First-principles data

With rev-vdW-DF2, we obtain for CuSnO2 in P4mm a mean density of states in a window of roughly ±0.2 eV centred on E_F of 0.302 states/eV per atom and an avg. Fermi velocity v_F of 4.319 10⁵ m/s. With WC, we obtain for MgAg2 in Cmcm (under 12 GPa) (remark: doubtful: it relaxed to a cell whose proportions differ from the given one's by over 8%) a mean density of states in a window of roughly ±0.2 eV centred on E_F of 0.270 states/eV per atom. With rev-vdW-DF2, we obtain for nickel in Fm-3m a mean density of states in a window of roughly ±0.2 eV centred on E_F of 1.681 states/eV per atom, an avg. Fermi velocity v_F of 2.803 10⁵ m/s, a spin polarisation in the vicinity of the Fermi level of -80.10 %, a largest local spin magnetic moment μ_spin of 0.646 μ_B, a direction-averaged Drude plasma frequency of 7.070 eV and a directionally averaged resistivity–mean free path product of 4.058 10⁻¹⁶ Ω m². In the lab, it shows an ordered moment of 0.62 μB (for Ni, neutron scattering) and a plasma energy of 4.88 eV (Drude fit by eye to infrared optical constants). In the lab, Ni (Fm-3m) shows a product of resistivity and mean free path of 18.3 10⁻¹⁶ Ω m² (film, 295 K, by Fuchs' model, Fuchs-Sondheimer fit of resistivity against thickness). Calculations on Hf3ZrN2 in Amm2 (uniaxial strain ∥ [001]: +2.4%) with DFT (LDA) yield a mean density of states in a window of roughly ±0.2 eV centred on E_F of 0.449 states/eV per atom. Calculations on Ru3Ir in Pmm2 (+1.5% biaxial strain parallel to (001)) with DFT-PBE yield a mean density of states in a window of roughly ±0.2 eV centred on E_F of 0.889 states/eV per atom, a strain-induced change in total energy of 12.56 meV/atom and an avg. in-plane stress (+ = tension) of 9.523 GPa. With DFT-r2SCAN, we obtain for ditantalum silicide in P-3m1 a mean density of states in a window of roughly ±0.2 eV centred on E_F of 0.358 states/eV per atom and an avg. Fermi velocity v_F of 4.973 10⁵ m/s. With DFT-r2SCAN, we obtain for cubic Laves phase TaCo2 (remark: doubtful: the average over energy may be far from the value at the Fermi level itself, and can even change the other way) a mean density of states in a window of roughly ±0.2 eV centred on E_F of 0.758 states/eV per atom and a spin polarisation in the vicinity of the Fermi level of 23.45 %. Calculations on a free-standing 2D crystal of tin ditelluride with DFT-PBEsol yield a mean density of states in a window of roughly ±0.2 eV centred on E_F of 0.526 states/eV per atom. With DFT-PBEsol, we obtain for hcp titanium a mean density of states in a window of roughly ±0.2 eV centred on E_F of 1.072 states/eV per atom, an avg. Fermi velocity v_F of 2.737 10⁵ m/s, a direction-averaged Drude plasma frequency of 3.921 eV, a Drude ħω_p (ab-plane component) of 3.890 eV, a c-axis Drude plasma frequency of 3.983 eV and a directionally averaged resistivity–mean free path product of 11.44 10⁻¹⁶ Ω m². In experiments on it, the plasma energy is 2.52 eV (Drude fit by eye to infrared optical constants). Calculations on antimony in P6_3/mmc with DFT-PBE yield a mean density of states in a window of roughly ±0.2 eV centred on E_F of 0.693 states/eV per atom, an avg. Fermi velocity v_F of 10.73 10⁵ m/s and a ΔE relative to Pm-3m of 219.2 meV/atom. With DFT-PBEsol, we obtain for NbTiSi4 in Amm2 a mean density of states in a window of roughly ±0.2 eV centred on E_F of 0.414 states/eV per atom. Calculations on MnFe2CoB2 in Cm (-1.6% biaxial strain in the (001) plane) with DFT-PBE yield a mean density of states in a window of roughly ±0.2 eV centred on E_F of 0.718 states/eV per atom, a spin polarisation in the vicinity of the Fermi level of -4.30 %, a largest local spin magnetic moment μ_spin of 1.795 μ_B, a strain-induced change in total energy of 7.104 meV/atom and an avg. in-plane stress (+ = tension) of -8.303 GPa. With DFT (LDA), we obtain for AuIn2Bi2 in I4mm a mean density of states in a window of roughly ±0.2 eV centred on E_F of 0.529 states/eV per atom. With rSCAN, we obtain for WPtSe4 in P2/m a mean density of states in a window of roughly ±0.2 eV centred on E_F of 0.482 states/eV per atom. With DFT-r2SCAN, we obtain for Ti5CN4 in I4/m ((001)-plane biaxial strain: +1.6%, cell clamped out of plane) a mean density of states in a window of roughly ±0.2 eV centred on E_F of 0.398 states/eV per atom, a strain-induced change in total energy of 9.613 meV/atom and an avg. in-plane stress (+ = tension) of 10.06 GPa. With DFT-PBE, we obtain for NiCu5 in P4/mmm (uniaxial strain ∥ [100]: +0.5%) a mean density of states in a window of roughly ±0.2 eV centred on E_F of 0.477 states/eV per atom, a strain-induced change in total energy of 0.264 meV/atom and an applied uniaxial stress (σ > 0 for tension) of 0.839 GPa. With DFT-PBE, we obtain for V6NiSi in Pm-3 a mean density of states in a window of roughly ±0.2 eV centred on E_F of 1.572 states/eV per atom, a spin polarisation in the vicinity of the Fermi level of 14.44 % and a largest local spin magnetic moment μ_spin of 0.229 μ_B. Calculations on L10 NiFe in P4/mmm (under 1.5 GPa) with DFT-r2SCAN yield a mean density of states in a window of roughly ±0.2 eV centred on E_F of 0.544 states/eV per atom, an avg. Fermi velocity v_F of 5.512 10⁵ m/s, a spin polarisation in the vicinity of the Fermi level of -52.31 % and a largest local spin magnetic moment μ_spin of 2.832 μ_B. Experiment gives Fe0.5Ni0.5 (alloy, Fm-3m) at ambient pressure an ordered moment of 2.6 μB (for Fe, neutron diffraction and magnetometry). With rVV10, we obtain for TiTaC2 in R3m a mean density of states in a window of roughly ±0.2 eV centred on E_F of 0.358 states/eV per atom and an avg. Fermi velocity v_F of 4.807 10⁵ m/s. Calculations on TiNbAlC in P-6m2 (+3% uniaxial strain along [0001]) with DFT-r2SCAN yield a mean density of states in a window of roughly ±0.2 eV centred on E_F of 0.332 states/eV per atom. Calculations on ZrMoSe5 in I4mm with DFT-PBE yield a mean density of states in a window of roughly ±0.2 eV centred on E_F of 0.643 states/eV per atom. With DFT-PBE, we obtain for W3Ru in Pm-3n a mean density of states in a window of roughly ±0.2 eV centred on E_F of 1.064 states/eV per atom. Calculations on Co2Rh in P-3m1 with LDA (VWN) yield a mean density of states in a window of roughly ±0.2 eV centred on E_F of 1.396 states/eV per atom, an avg. Fermi velocity v_F of 2.941 10⁵ m/s, a spin polarisation in the vicinity of the Fermi level of -27.00 % and a largest local spin magnetic moment μ_spin of 1.756 μ_B. With DFT-PBEsol, we obtain for RuCoPtIr in P4mm a mean density of states in a window of roughly ±0.2 eV centred on E_F of 1.143 states/eV per atom, an avg. Fermi velocity v_F of 3.645 10⁵ m/s, a spin polarisation in the vicinity of the Fermi level of -27.29 % and a largest local spin magnetic moment μ_spin of 1.443 μ_B. With PBE+D3(BJ), we obtain for GeSi3C3Sn in Cm (+1% biaxial strain parallel to (100)) a mean density of states in a window of roughly ±0.2 eV centred on E_F of 0.097 states/eV per atom. Calculations on L10 NiPt in P4/mmm with DFT (LDA) yield a mean density of states in a window of roughly ±0.2 eV centred on E_F of 1.382 states/eV per atom and an avg. Fermi velocity v_F of 3.798 10⁵ m/s. Calculations on W3Mo5 in C2/m ([001], [010] shear strain component = +2.25%) with DFT (LDA) yield a mean density of states in a window of roughly ±0.2 eV centred on E_F of 0.532 states/eV per atom. With DFT-PBEsol, we obtain for HfWN2 in P-6m2 ([0001], [11-20] shear strain component = +6.75%) a mean density of states in a window of roughly ±0.2 eV centred on E_F of 0.173 states/eV per atom and an avg. Fermi velocity v_F of 2.551 10⁵ m/s. With r²SCAN+rVV10, we obtain for Pt3Ni2Ge2Si3 in Cmmm (under 16 GPa) a mean density of states in a window of roughly ±0.2 eV centred on E_F of 0.356 states/eV per atom. Calculations on CrMnSi2 in P2_1 with DFT (LDA) yield a mean density of states in a window of roughly ±0.2 eV centred on E_F of 0.793 states/eV per atom, a spin polarisation in the vicinity of the Fermi level of -0.17 % and a largest local spin magnetic moment μ_spin of 1.464 μ_B. Calculations on LiCaAlP2 in Pmmm (-0.75% biaxial strain parallel to (001)) with PBEsol+D3 yield a mean density of states in a window of roughly ±0.2 eV centred on E_F of 0.505 states/eV per atom. Calculations on TaCrN2 in Pmm2 with DFT-PBE yield a mean density of states in a window of roughly ±0.2 eV centred on E_F of 0.485 states/eV per atom and an avg. Fermi velocity v_F of 2.427 10⁵ m/s.